Computed values

* IrZn2CaO6 (space group C2/c, no. 15): r2SCAN meta-GGA paramagnetic Curie–Weiss temperature -380 K
* PtPdNiHf (space group Pmmm, no. 47): r2SCAN meta-GGA mean imaginary part of the interband dielectric function from 800 to 2500 nm 9.7
* KHC5O4S2 (space group P21/c, no. 14): r²SCAN+rVV10 shifted to the HSE06 gap refractive index in the long-wavelength limit 1.89, high-frequency relative permittivity 3.59, optical constant n at 589 nm 1.95, static electronic birefringence 0.376, birefringence Δn at 589 nm 0.352, absorption threshold for vertical transitions at α = 1 μm⁻¹ 1.65 eV
* Cs2CuAsO4 (space group P21/m): r2SCAN meta-GGA cell volume per atom 21.2 Å³/atom
* ZnPd3Ca2Ge4 (space group P-4m2, no. 115): r2SCAN meta-GGA resistivity–mean free path product along the worst axis 23.3 ×10⁻¹⁶ Ω m²
* La8Ga2Al (space group Immm): r2SCAN meta-GGA Vzz at the Ga nucleus 3.47 ×10²¹ V/m², quadrupole asymmetry parameter for gallium 0.08, modulus of the gallium nuclear quadrupole coupling e²Qq/h 14.3 MHz, highest nuclear quadrupole resonance frequency of gallium 7.18 MHz, Vzz at the Al nucleus -1.51 ×10²¹ V/m², quadrupole asymmetry parameter for aluminum 0.26
* 2H-AgInO2 (space group P63/mmc): r2SCAN meta-GGA conduction-band effective mass 0.33 m₀
* C3H9F6N3O2V2 (space group P2221, no. 17): r²SCAN+U+rVV10 cell volume per atom 9.8 Å³/atom; vs experimental value: volume 10.21 Å³/atom (93 K, diffraction)
* Pd3MgLa2Si4 (space group P-4m2, no. 115): r2SCAN meta-GGA imaginary dielectric function ε2 (interband only) at 0.5 eV 55, imaginary dielectric function ε2 (interband only) at 0.75 eV 25, imaginary dielectric function ε2 (interband only) at 1 eV 23, imaginary dielectric function ε2 (interband only) at 1.25 eV 18, imaginary dielectric function ε2 (interband only) at 1.5 eV 16, imaginary dielectric function ε2 (interband only) at 2 eV 16
* CuAu-ordered AlGaAs2 (space group P-4m2, no. 115): r2SCAN meta-GGA modulus of the aluminum nuclear quadrupole coupling e²Qq/h 0.133 MHz, highest nuclear quadrupole resonance frequency of aluminum 0.040 MHz, Vzz at the As nucleus -5.06 ×10²¹ V/m², quadrupole asymmetry parameter for arsenic 0.94, modulus of the arsenic nuclear quadrupole coupling e²Qq/h 38.1 MHz, highest nuclear quadrupole resonance frequency of arsenic 21.7 MHz
* CsAsBrF3 (space group P-1, no. 2): r2SCAN meta-GGA average partial charge on cesium by Bader partitioning 0.92 e, average partial charge on arsenic by Bader partitioning 1.95 e, average partial charge on bromine by Bader partitioning -0.69 e, average partial charge on fluorine by Bader partitioning -0.72 e
* ScCo6Si4 (space group P-6m2): r2SCAN meta-GGA 3d orbital population per Sc atom (occupied states) 1.9, centre of gravity of the occupied Sc 3d states with respect to the Fermi energy -2.42 eV, 3d orbital population per Co atom (occupied states) 8.0, centre of gravity of the occupied Co 3d states with respect to the Fermi energy -1.96 eV, 3p orbital population per Si atom (occupied states) 3.0, centre of gravity of the occupied Si 3p states with respect to the Fermi energy -4.26 eV
* Nb3IBr7 (space group P3m1, no. 156): r²SCAN+rVV10 conduction-band density-of-states effective mass 7.0 m₀, effective density of states in the conduction band at 300 K 4.7e+20 cm⁻³, ΔE to next CB (same spin) 0.11 eV, hole effective mass 8.3 m₀, mdh* 8.2 m₀, effective density of states in the valence band at 300 K 5.8e+20 cm⁻³
* Sr2Pd4SnSb3 (space group P-4m2): r2SCAN meta-GGA 4d orbital population per Pd atom (occupied states) 9.4, centre of gravity of the occupied Pd 4d states with respect to the Fermi energy -3.29 eV, 5s orbital population per Sn atom (occupied states) 1.6, centre of gravity of the occupied Sn 5s states with respect to the Fermi energy -7.28 eV, 5p orbital population per Sn atom (occupied states) 2.8, centre of gravity of the occupied Sn 5p states with respect to the Fermi energy -3.02 eV
* InRbS2 (space group I4/mcm, no. 140): r²SCAN+rVV10 hydrostatic pressure coefficient of the energy gap 36.8 meV/GPa, computed dE_g/d ln V -1.03 eV, computed slope of the minimum direct gap vs. ln(V/V0) -1.03 eV, bulk modulus −V(∂P/∂V) 27.9 GPa
* AlZnGd3S7 (space group P63, no. 173): r2SCAN meta-GGA mean Gd Bader volume 16.8 Å3, mean Zn Bader volume 12.5 Å3, mean Al Bader volume 5.0 Å3, mean S Bader volume 27.1 Å3
* Rb2CoBr4 (space group Pnma): r²SCAN+U+rVV10 hole mass along the b-axis 2.5 m₀, hole eff. mass (a direction) 7.2 m₀, hole effective mass along the c axis 32 m₀
* Cu2V2O7 (copper(II) pyrovanadate) (space group C2/m, no. 12): r²SCAN+U average spin moment per Cu atom including induced moments 1 μ_B
* AlNi8Ge2 (space group Immm, no. 71): r2SCAN meta-GGA imaginary dielectric function ε2 (interband only) at 0.5 eV 66, imaginary dielectric function ε2 (interband only) at 0.75 eV 61, imaginary dielectric function ε2 (interband only) at 1 eV 54, imaginary dielectric function ε2 (interband only) at 1.25 eV 40, imaginary dielectric function ε2 (interband only) at 1.5 eV 31, imaginary dielectric function ε2 (interband only) at 2 eV 16
* V2CrCo3 (space group Cmmm): r2SCAN meta-GGA G 91.0 GPa, Young's modulus E 237 GPa, Poisson ratio 0.30, theoretical density 7.66 g/cm^3, bulk modulus −V(∂P/∂V) 199 GPa, universal anisotropic index 1.0
* Al3Co2Fe (space group P4/mmm, no. 123): r2SCAN meta-GGA 3d orbital population per Fe atom (occupied states) 6.9, centre of gravity of the occupied Fe 3d states with respect to the Fermi energy -2.21 eV, 3d orbital population per Co atom (occupied states) 8.1, centre of gravity of the occupied Co 3d states with respect to the Fermi energy -2.04 eV, 3p orbital population per Al atom (occupied states) 2.4, centre of gravity of the occupied Al 3p states with respect to the Fermi energy -4.30 eV
* Sn5La2Ca (space group Cmcm, no. 63), 119Sn Mössbauer effect: r2SCAN meta-GGA site-averaged isomer shift δIS (CaSnO3 or SnO2 reference) 2.17 mm/s
* Mn7H4P6O24 (space group P-1, no. 2): HSE06 hybrid DFT computed bandgap 4.80 eV
* C4H14Cl4HgN2 (space group P21/c, no. 14): r²SCAN+rVV10 bulk modulus 22 GPa